Computed values

## La2TiMoN4 [P-6m2]
DFT-PBE results
cell volume per atom: 13.0 A^3/atom

## AuBSi [P6_3/mmc, #194]
DFT-PBEsol results
cell volume per atom: 13.7 A^3/atom

## cadmium gallium oxide (CdGa2O4) [I-4, #82]
DFT-PBEsol results
c33: 78.61 GPa
c44: 40.81 GPa
Poisson's ratio νH in the Hill approximation: 0.350
speed of sound (longitudinal, polycrystalline): 4.688 km s⁻¹
polycrystalline transverse sound velocity: 2.249 km s⁻¹
θD^el: 310.3 K

## Mo3SnS8 [Pmm2, #25]
GFN1-xTB (tight binding) results
remark: doubtful: it relaxed to a cell whose proportions differ from the given one's by over 8%; without LO-TO splitting
highest Γ-point phonon frequency: 395 1/cm

## VNiF [R3m, #160], under biaxial strain of -0.75% in the (0001) plane
DFT-PBE results
strain along the (0001) plane normal: 0.392 %

## WReO6, 2D form
DFT-PBE results
remark: doubtful
work function: 5.77 eV

## MnGa2PbO6 [P-6m2, #187]
MS2 results
net magnetic moment μ: 0.40 Bohr magnetons per atom

## Hf3Ge [Pm-3n]
DFT (r2SCAN) results
cell volume per atom: 19.9 A^3/atom

## TlI, sheet, +1.5% biaxial strain in its plane
DFT (r2SCAN) results
strain-induced change in total energy: 2.291 meV/atom
mean in-plane 2D stress (positive = tensile): 0.394 N/m

## tantalum(IV) carbide (TaC) [P6_3/mmc, #194]
DFT-PBE results
cell volume per atom: 13.2 A^3/atom
expt.: TaC (Fm-3m): volume 11.04 Å³/atom (diffraction)

## PdNi6AuIn4 [Pmm2, #25]
DFT (r2SCAN) results
cell volume per atom: 16.4 A^3/atom

## PdPb2 [I4/mcm, #140]
DFT-PBEsol results
density of states within about 0.2 eV of the Fermi energy: 0.490 states/eV per atom
melting temperature Tm: 762.5 K
expt.: melting point 735 K